First-principles data

At the GGA-PBE level, Sc3Y2GaN6 (R3) shows a cell volume per atom of 14.6 Å³/atom.
According to rigid-ion Morse (force field), perovskite gadolinium scandate has a cell volume per atom of 12.7 Å³/atom. In the lab, it shows a volume of 12.47 Å³/atom (diffraction).
According to SevenNet-l3i5 (machine-learned potential), Ge2Sn (P3m1) has a cell volume per atom of 27.2 Å³/atom.
According to GGA-PBE, PbHg6Se7 (R3m) has a cell volume per atom of 32.1 Å³/atom.
According to r²SCAN, Ta5NbN6 (Cm) (+0.5% biaxial strain in the (010) plane) has a cell volume per atom of 11.5 Å³/atom.
At the GGA-PBE level, CsKNO8Cl (I-4m2) shows a cell volume per atom of 17.6 Å³/atom.
At the LDA level, villiaumite (sodium fluoride) (-2% uniaxial strain along [110]) shows a cell volume per atom of 11.3 Å³/atom. Experiment gives unstrained NaF (Fm-3m) a volume of 12.49 Å³/atom (341 K, diffraction).
At the r²SCAN level, W3Ge2Si4 (Cm) (+2.25% biaxial strain in the (001) plane) shows a cell volume per atom of 14.5 Å³/atom.
At the PET-OMat-S (machine-learned potential) level, InVO4 (indium vanadate) (Cmmm) shows a cell volume per atom of 11.8 Å³/atom. In experiments on InVO4 (Cmcm), the volume is 13.53 Å³/atom (diffraction).
According to GFN1-xTB (tight binding), ordered NiGe0.25Si0.75 (Pm) (+1% uniaxial strain along [100]) (remark: doubtful: it relaxed to a cell whose proportions differ from the given one's by over 8%) has a cell volume per atom of 13.8 Å³/atom.
At the GGA-PBEsol level, HfTi3NbN5 (R3m) shows a cell volume per atom of 10.0 Å³/atom.
At the PET-OMAD-S (machine-learned potential) level, GeCO4 (C2) (at 7.5 GPa) shows a cell volume per atom of 11.4 Å³/atom.
At the GGA-PBE level, ordered Mg0.8Zn0.1Cd0.1O (R-3m) shows a cell volume per atom of 10.0 Å³/atom.
According to PET-OMAD-S (machine-learned potential), CoTiSn (P63/mmc) (+0.5% biaxial strain in the (10-10) plane) has a cell volume per atom of 15.1 Å³/atom. As measured, unstrained CoTiSn (F-43m) has a volume of 18.08 Å³/atom (diffraction).
At the MACE-MPA-0 (machine-learned potential) level, Pb4CGe3 (Amm2) shows a cell volume per atom of 28.4 Å³/atom.
At the GGA-PBEsol level, ordered W0.5Mo0.5N (Pmm2) shows a cell volume per atom of 10.0 Å³/atom.
According to MACE-MPA-0 (machine-learned potential), Pd4Au3Ag (C2/m) (+1.5% biaxial strain in the (100) plane) has a cell volume per atom of 16.8 Å³/atom.
At the SevenNet-0 (machine-learned potential) level, CsMnH3 (Pm-3m) shows a cell volume per atom of 13.6 Å³/atom.
At the GGA-PBE level, InAuO (Cmme) shows a cell volume per atom of 21.7 Å³/atom.
At the r2SCAN+D4 level, Ga2AlAs3 (P3m1) shows a cell volume per atom of 22.6 Å³/atom.
At the PET-OMat-S (machine-learned potential) level, GeSi3C3Sn (Cm) shows a cell volume per atom of 14.0 Å³/atom.
According to SCAN, Rb3ScCl6 (Fm-3m) has a cell volume per atom of 33.5 Å³/atom. As measured, it has a volume of 30.52 Å³/atom (293 K, diffraction).
At the r²SCAN level, W2MoSi6 (C222) (+1.6% biaxial strain in the (100) plane) shows a cell volume per atom of 13.7 Å³/atom.
At the optB88-vdW level, pyrite-type titanium dioxide (at 8 GPa) shows a cell volume per atom of 9.5 Å³/atom. Experiment gives TiO2 (P42/mnm) at ambient pressure a volume of 10.41 Å³/atom (diffraction).